Computed values

Within GGA-PBEsol, rhombohedral MoWPt6Ge8 (R3, no. 146) is found to have a volume per atom of 15.4 A^3/atom.

Within HSE06+D3(BJ), triclinic C46H26Br6N8O12 (P-1, no. 2) (at 1.5 gigapascals) is found to have a volume per atom of 10.5 A^3/atom.

Within PET-OMat-S+D3(BJ) (machine-learned potential), C4Cl3CoO4Ge (R3) is found to have a volume per atom of 19.5 A^3/atom.

Within rev-vdW-DF2, beta-InSe (P63/mmc) (remark: without LO-TO splitting) is found to have a highest-frequency Γ mode without LO–TO splitting of 219 cm^-1. As measured, it has a highest zone-centre phonon of 227 cm⁻¹ (micro-Raman at room temperature).

Within SOGGA, CsGaSe2 (C2/c) is found to have a lowest Γ-point phonon frequency excluding acoustic modes (imaginary reported as negative) of 26.53 cm^-1.

Within rev-vdW-DF2, rhombohedral InB4P3Sb2 (R3m, no. 160) (lattice parameters set to InB4P3As2 values) is found to have a reflectance (589 nm) of 38.06 %, a refractive index at 589 nm of 2.748, an extinction coefficient κ (λ = 589 nm) of 1.924, a refractive index at 193 nm of 1.804 and an extinction coefficient κ (λ = 193 nm) of 2.972.

Within HSE03, monoclinic AgInTeSe (Pc, no. 7) (P1 ordered phase, 50% dissimilar pairs) (remark: doubtful: it includes the strain energy of another functional's geometry) is found to have an energy difference ΔE with respect to the I212121 ordered configuration of 4.417 meV per atom.

cubic xenon (Xe) (Im-3m, no. 229) was studied in SCAN (remark: doubtful), where its harmonic average of the effective mass of holes over crystal directions equals 2.087 m0.

Within GGA-PBEsol, hexagonal Ta2VCo3 (P63/mmc, no. 194) is found to have a density of electronic states g(E) within roughly 0.4 eV on either side of the Fermi level of 1.158 states/eV per atom.

NbVReMoB4 (Amm2) (+0.5% biaxial strain in the (100) plane) was studied in PET-OMAD-S (machine-learned potential), where its strain energy equals 0.736 meV per atom and its mean in-plane stress σ∥ (positive = tensile) equals 2.373 GPa.

Within PET-OMat-S+D3(BJ) (machine-learned potential), C3H6N8 (P-1) (at 0.5 GPa) is found to have a volume per atom of 8.4 A^3/atom. In the lab, C3H6N8 (P-1) at ambient pressure shows a volume of 8.57 Å³/atom (150 K, diffraction).

Within r²SCAN, Fe2Mn3Pt2Ni (Pmm2) (-1.5% biaxial strain in the (001) plane) is found to have a magnetic moment per atom of 2.13 μ_B/atom.